First-principles data

Task: estimate the PBEsol result for Li2NbAsO6 [R3] (remark: doubtful).
Answer: hole mass (harmonic mean over directions) 2.744 m_e

Task: estimate the PET-MAD-S 1.6+D3(BJ) (machine-learned potential) result for ordered Ba$_{0.25}$Sr$_{0.75}$F$_{2}$ [R-3m] (under biaxial strain of +1% in the (0001) plane).
Answer: energy relative to the unstrained cell 1.260 meV/atom and mean in-plane stress, positive in tension 1.181 GPa

Task: estimate the PET-OMat-S (machine-learned potential) result for C14 ScFe2 [P63/mmc] (-1% biaxial strain in the (0001) plane).
Answer: energy relative to the unstrained cell 1.532 meV/atom and mean in-plane stress, positive in tension -1.782 GPa

Task: estimate the r2SCAN result for hexagonal rubidium arsenide (under biaxial strain of +2% in the (0001) plane).
Answer: lowest optical phonon at the zone centre (negative if imaginary) 34.70 cm⁻¹

Task: estimate the CHGNet 0.3.0 (machine-learned potential) result for Ba$_{3}$SrNb$_{2}$O$_{9}$ [P6$_{3}$/mmc] (pressurized to 2 GPa).
Answer: volume 17 Å³/atom
In experiments on Ba3SrNb2O9 (P63/mmc) at ambient pressure, the volume is 16.33 Å³/atom (diffraction).

Task: estimate the r2SCAN result for gamma'-MoC [P63/mmc].
Answer: density of states within about 0.2 eV of the Fermi level 0.331 states/eV per atom

Q: What does PBE give for nickel (Ni)?
A: The volume is 11 Å³/atom.
In experiments on it, the volume is 10.94 Å³/atom (diffraction).

Task: estimate the HSE06@PBE result for MgLu$_{2}$S$_{4}$ [Fd-3m] (initial space group I41/amd).
Answer: calculated band gap 2.9 eV

Q: What does r2SCAN give for Sr2PbZrO6 [Fm-3m]?
A: The volume is 15 Å³/atom.

Q: What does r2SCANh give for In4GaAlAs6 [Cm]?
A: The calculated band gap is 0.9 eV.

Task: estimate the PBEsol result for GaAlAs2 [P3m1] (+4.5% biaxial strain in the (0001) plane, other dimensions held).
Answer: calculated band gap 0.2 eV

Task: estimate the PBE result for GaInAsBi [R3m] (remark: doubtful).
Answer: shear modulus (Hill average) 20.61 GPa, Young's modulus (Hill average) 53.16 GPa, elastic constant C11 72.52 GPa, elastic constant C12 29.89 GPa, elastic constant C13 23.52 GPa and elastic constant C33 80.02 GPa